Calculated properties

ordered CaLaIr4As2.5P1.5 in Imm2 was studied in r²SCAN, where its ρ equals 10.49 g/cm3, its average nearest-neighbor distance equals 2.533 angstrom, its a-axis length equals 5.664 angstrom, its unit cell dimension b equals 5.666 angstrom, its c-axis length equals 23.32 angstrom and its avg. distance from P to its 4 NNs equals 2.333 angstrom.
Within GGA-PBEsol, a Lu-for-Sc substitution in BaSc2Ni9 in R-3m (with 12.5% lutetium) is found to have an a-axis length of 4.909 angstrom, a c-axis length of 23.58 angstrom, an average of the 16 shortest interatomic distances from the doping site of 2.919 angstrom and a ΔV/V (per-atom volumes) of 0.491 %.
Within LDA, a Ga-for-vanadium substitution in tetragonal ZnV2O4 (1 of 8 replaced) (remark: doubtful: it includes the strain energy of another functional's geometry) is found to have a substitution energy of 1.2 eV.
Within GGA-PBEsol, a neutral Ag-on-Sb antisite (site 1 of 2) in AgSbTe2 in P-3m1 (36-atom cell, from the pure elements) is found to have an E_form of -0.3 eV.
Within LDA, LaFeO3 (lanthanum iron oxide) in Pnma is found to have a mean density of states in a window of roughly ±0.4 eV centred on EF of 0.519 states/eV per atom, a degree of spin polarisation around EF of -58.98 % and a largest atomic spin magnetic moment of 2.860 Bohr magnetons. Experiment gives it an ordered moment of 3.77 μB (powder, for Fe, time-of-flight neutron diffraction).
Within GGA-PBEsol, ordered Hg0.2Zn0.8S0.2Te0.3Se0.5 in C2 is found to have a formation enthalpy of -0.5 eV atom⁻¹.
Within r²SCAN, a neutral missing Si atom in Zn2SnSi2O8 in C2/m (26-atom supercell) is found to have a computed largest gap near EF of 2.220 eV and a computed occupied-unoccupied gap of 0.000 eV.
Within r²SCAN, a FePd2Au(110) slab in P4/mmm (7.8-Å-thick slab) is found to have a vacuum work function of 4.8 eV.